Simulation summary

| Compound | Symmetry | System | Functional | Remark | Result | experiment |
|---|---|---|---|---|---|---|
| tantalum ruthenium germanide Ta₅RuGe₂ | P4̄m2 | cell parameters taken from V₅RuGe₂ | r2SCAN+D3(BJ)-ATM | - | D(E) averaged from about 0.2 eV below to about 0.2 eV above EF 0.300 states/eV per atom | - |
| titanium manganese fluoride Ti₂MnF₉ | P3̄m1 | - | HSE12 | - | D(E) averaged from about 0.4 eV below to about 0.4 eV above EF 0.115 states/eV per atom; spin polarization near EF 100 %; largest single-site spin moment (m_max) 4.478 μ_B | - |
| NbCo2Cu | I4/mmm | on the lattice of MoCo2Cu | HSE12s | - | D(E) averaged from about 0.2 eV below to about 0.2 eV above EF 0.385 states/eV per atom; spin polarization near EF 3.02 %; largest single-site spin moment (m_max) 1.909 μ_B | - |
| Fe-Pd-Pt-Ni compound Fe₃Pd₃Pt₂Ni₂ | Pm | - | GGA-PBEsol | - | Pd-site bond distance averaged over the first neighbor shell 2.709 Å | - |
| sodium manganese sulfide Na₂MnS₂ | Ibam | cell parameters taken from Na₂CoS₂ | optB88-vdW | - | calculated band gap 0.0 eV | - |
| In2S2Se | I41md | - | PET-OMat-S (machine-learned potential) | - | ΔHf -0.5 eV per atom | - |
| Mo3VS2Se6 | Pm | - | PBEsol+DMFT | - | calculated band gap 0.0 eV | - |
| Sc-Ru-Au compound Sc₂RuAu | Fm3̄m | - | vdW-DF-C09 | - | mean atomic volume 17 Å³/atom | - |
| SnGd₄PTe₂ | Imma | C2/m configuration, 62% heteroatomic pairs | PET-OMat-S (machine-learned potential) | - | ΔHf -1.3 eV per atom | - |
| Al₂PN | Amm2 | - | DFT-LDA | doubtful: it relaxed to a cell whose proportions differ from the given one's by over 8% | ΔHf -0.6 eV per atom | - |
| titanium sulfide TiS₂ | P4₂/mnm | - | DFT-LDA | - | mean atomic volume 18 Å³/atom | TiS2 (C2/m): volume = 39.12 Å³/atom (diffraction) |
| Ti-Ga-Al compound Ti₂GaAl₃ | R3̄m | - | PET-MAD-S 1.6 (machine-learned potential) | - | mean atomic volume 16 Å³/atom | - |